Computed values

crystal, space group, case, lab value, method, remark, result
Mn6WO12, R-3, -, -, PBE+U, -, cell volume per atom 10.9 Å³ per atom
AlAs2Ga2P, Pm, -, -, DFT-PBE, -, calculated band-gap energy 0.99 eV
NiPdZr2, P4/mmm, -, -, PET-OMat-S (machine-learned potential), -, minimum optical phonon frequency ω_min at the Γ point (imaginary modes negative) 38.44 cm-1
Co7GeSi, P3m1, at 9 gigapascals, -, SCAN, -, net magnetization 1.14 μ_B/atom
LaCu2Si2, I4/mmm, +3% uniaxial strain along [110], "unstrained LaCu2Si2 (ThCr2Si2 type, I4/mmm): band gap 0 eV (a metal, no gap)", DFT (LDA), -, calculated band-gap energy 0.00 eV
Al2N3Y, Immm, -, -, DFT-PBE, -, average electron effective mass 0.39 m_e
Ge2Sc2Te5, P-3m1, -1.2% uniaxial deformation along [0001], -, rev-vdW-DF2, -, a-axis lattice constant 4.179 angstrom; unit-cell parameter c 16.86 angstrom; density ρ 5.687 g/cc; avg. NN distance rNN 2.913 angstrom; shortest bond length from Te to its first coordination sphere 2.842 angstrom; first-shell Te bond distance (max.) 3.060 angstrom
LaLuAl2O6, I-42m, at 3 GPa, -, DFT-PBE, -, dilatation ΔV/V -1.518 %
hcp elemental chromium, -, -, Cr (Im-3m): density 7.19 g/cm³ (at STP), DFT-PBEsol, -, density ρ 7.505 g/cc; avg. NN distance rNN 2.461 angstrom; a-axis lattice constant 2.461 angstrom; unit-cell parameter c 4.387 angstrom; shortest interatomic distance involving Cr 2.461 angstrom
CoTi, Pm-3m, on the lattice of CoAl, -, WC, doubtful, largest on-site spin moment 0.000 μB
MoSTe, -, 2D slab, -, DFT-PBEsol, -, work function Φ 4.44 eV
EuGe2-type CaSi2, P-3m1, -0.75% biaxial strain in the (11-20) plane, unstrained CaSi2 (P-3m1): volume 22.25 Å³/atom (diffraction), DFT (LDA), -, cell volume per atom 20.1 Å³ per atom